Calculated properties

* rock-salt SrTe (space group Fm-3m, no. 225): PBE0 computed direct gap E_g^dir 3.96 eV [experimental value: smallest direct gap 3.6 eV (optical spectroscopy)]
* ZrSe3 (space group P21/m): HSE06 computed direct gap E_g^dir 1.37 eV
* cubic CsPbCl3 (space group Pm-3m): BEEF-vdW computed direct gap E_g^dir 2.51 eV
* BaHgSe₂ (space group Pmc2₁, no. 26): BEEF-vdW computed direct gap E_g^dir 0.97 eV [experimental value: band gap 1.56 eV (optical diffuse reflectance spectroscopy)]
* TlPbI₃ (space group Cmcm, no. 63), on the r2SCAN+rVV10 structure: G₀W₀@PBE computed direct gap E_g^dir 3.13 eV [experimental value: band gap 2.3 eV]
* NaH3Se2O6 (space group P21/c), on the r2SCAN structure: GLLB-SC computed direct gap E_g^dir 7.05 eV [experimental value: optical gap 4.9 eV (single crystal, 298 K, approximate value, optical absorption edge)]
* perovskite SmScO₃, on the r2SCAN structure: r²SCAN0 (remark: 4f levels left out) computed direct gap E_g^dir 7.39 eV [experimental value: SmScO3 (Pnma): band gap 5.55 eV (film, ellipsometry)]
* vacancy-ordered double perovskite Cs₂SnBr₆ (space group Fm-3m, no. 225), on the r2SCAN+rVV10 structure: LC-ωPBE computed direct gap E_g^dir 7.32 eV
* CsMnBr₃ (space group P6₃/mmc, no. 194): revPBE+D3 (remark: D3 may have made this false) computed direct gap E_g^dir 2.27 eV
* ThO2 (space group Fm-3m), on the r2SCAN structure: G₀W₀@r²SCAN, plus r²SCAN's shift by spin-orbit coupling computed direct gap E_g^dir 7.12 eV [experimental value: band gap 5.4 eV (fluorite (cubic), single crystal, spectroscopic ellipsometry)]
* BaZnOS (space group Cmcm, no. 63), on the r2SCAN structure: DD-r²SCANH with spin-orbit coupling computed direct gap E_g^dir 4.48 eV
* CsCl-type TlBr (space group Pm-3m, no. 221), on the r2SCAN+rVV10 structure: r²SCAN0 computed direct gap E_g^dir 3.41 eV [experimental value: smallest direct gap 3.02 eV]
* Cs₂HgSn₃Se₈ (space group P2₁2₁2₁, no. 19): HSE06, corrected for spin-orbit coupling computed direct gap E_g^dir 2.12 eV [experimental value: band gap 1.96 eV (orthorhombic)]
* Cu₂O(SO₄) (space group C2/m, no. 12): r²SCAN0 computed direct gap E_g^dir 5.15 eV
* CsCdAuS₂ (space group Cmme, no. 67), on the r2SCAN+rVV10 structure: an optimally tuned hybrid with spin-orbit coupling computed direct gap E_g^dir 3.64 eV
* SrHfO3 (space group Pnma): BLYP computed direct gap E_g^dir 4.22 eV [experimental value: SrHfO3 (Pnma): band gap 6.1 eV (film, spectroscopic ellipsometry)]
* TlAsSe₂ (space group P2₁/c, no. 14), on the r2SCAN+rVV10 structure: G₀W₀@HSE06 computed direct gap E_g^dir 1.83 eV
* antifluorite K₂Te: B3LYP computed direct gap E_g^dir 3.26 eV
* CdIn2S4 (space group Fd-3m): B3LYP computed direct gap E_g^dir 2.25 eV [experimental value: smallest direct gap 2.62 eV (spinel, 300 K, allowed transition, optical)]
* Cs2CdGe3S8 (space group P212121): PBE0 computed direct gap E_g^dir 4.31 eV [experimental value: band gap 3.38 eV (orthorhombic)]
* rock-salt SnTe, on the r2SCAN+rVV10 structure: LAK computed direct gap E_g^dir 0.05 eV [experimental value: band gap 0.3 eV (rock-salt, 0 K, direct)]
* cubic perovskite CsCaCl3 (space group Pm-3m): r²SCAN0 computed direct gap E_g^dir 8.11 eV
* tetragonal perovskite BaTiO₃: HSE06 computed direct gap E_g^dir 3.90 eV [experimental value: smallest direct gap 3.13 eV (tetragonal, single crystal, 298 K, from k^2 extrapolation, optical absorption edge)]
* Nb₃Se₅Cl₇ (space group P2₁/m, no. 11): B3LYP (remark: it relaxed far from the starting structure) computed direct gap E_g^dir 2.77 eV [experimental value: band gap 1.49 eV (monoclinic, 300 K)]
* zinc-blende BeTe: BEEF-vdW computed direct gap E_g^dir 3.67 eV [experimental value: smallest direct gap 4.1 eV (zinc blende, 300 K, optical reflection)]
* NiSO4 (space group Cmcm): vdW-DF3-opt2 computed direct gap E_g^dir 1.18 eV
* SrHI₃O₉ (space group P2₁/c, no. 14): rVV10 computed direct gap E_g^dir 2.92 eV
* K₂AgIn₃Se₆ (space group C2/c, no. 15), on the r2SCAN+rVV10 structure: GLLB-SC computed direct gap E_g^dir 2.50 eV
* monoclinic CuF2 (space group P21/c): r²SCAN+rVV10 computed direct gap E_g^dir 1.52 eV
* ZrCl₃ (space group P6₃/mcm, no. 193): HSE06+D3 computed direct gap E_g^dir 1.19 eV
* RbSb (space group P2₁2₁2₁, no. 19), on the r2SCAN+rVV10 structure: DD-RSH-CAM with spin-orbit coupling computed direct gap E_g^dir 1.36 eV [experimental value: band gap 0.88 eV]
* iseite (Mn₂Mo₃O₈): r²SCANh computed direct gap E_g^dir 2.18 eV